First-principles data

trigonal Zn₂CdS₃ in P3m1, No. 156 by r2SCAN+D3(BJ) -> cell volume per atom 21.0 Å3/atom
cubic Al₃Mo in Pm3̄m, No. 221 by PBEsol -> lowest optical-branch frequency at the BZ center (negative for an imaginary mode) 206.3 cm-1
wurtzite carborundum, uniaxial [0001] strain of -2.4% by revPBE -> cell volume per atom 10.5 Å3/atom [observed: unstrained SiC (P63mc): volume = 10.34 Å³/atom (diffraction)]
B2 TiRu in Pm-3m by PBEsol -> near-Fermi-level density of states (DOS, window half-width ≈ 0.2 eV) 0.268 states/eV per atom, Fermi-surface average of vF 6.644 10⁵ m/s, Drude plasma energy ħω_p averaged over directions 4.945 eV, direction-averaged ρλ 14.67 10⁻¹⁶ Ω m²